Within PBEsol, Cs$_5$KTe$_2$H$_2$ [I4/mmm, #139] is found to have a volume of 37.2 Å³/atom. NbMo [Cmmm, #65] was studied in SevenNet-0 (machine-learned potential), where its volume equals 17.0 Å³/atom. AlInN2 [P-4m2] was studied in revPBE, where its volume equals 13.4 Å³/atom. Mg$_2$SnS$_3$ [Immm, #71] was studied in r²SCAN, where its volume equals 20.3 Å³/atom. InTeI [P2$_1$/c, #14] was studied in r2SCAN+D3(BJ), where its volume equals 39.5 Å³/atom. Experiment gives it a volume of 38.96 Å³/atom (diffraction). Within MACE-MPA-0 (machine-learned potential), HfAl$_4$NbC$_6$ [C2/m, #12] is found to have a volume of 10.8 Å³/atom. Ga$_2$TeSe [P3m1, #156] was studied in LDA, where its volume equals 26.4 Å³/atom. HfSnO$_4$ [Cmmm, #65] was studied in r²SCAN, where its volume equals 12.3 Å³/atom. Within PBE, CuAlHf$_2$O$_6$ [R3, #146] is found to have a volume of 11.3 Å³/atom. ZrSnSSe$_3$ [Cm, #8] was studied in PBE+D3(BJ), where its volume equals 24.5 Å³/atom. Within LDA, LiBiO3 [R-3c] is found to have a volume of 12.0 Å³/atom. Within Stillinger-Weber (force field), ZnCd$_5$S$_6$ [P31m, #157] is found to have a volume of 23.9 Å³/atom. WMoGe$_2$Si$_2$ [Amm2, #38] was studied in PBE, where its volume equals 14.5 Å³/atom. Mo$_2$AlN$_3$ [R32, #155] was studied in MS2, where its volume equals 9.6 Å³/atom. Ba$_2$TiSnO$_6$ [Fm$\bar{3}$m, #225] was studied in PBEsol, where its volume equals 13.4 Å³/atom. Within LDA, In$_4$AlGaP$_3$As$_3$ [Cm, #8] is found to have a volume of 24.7 Å³/atom.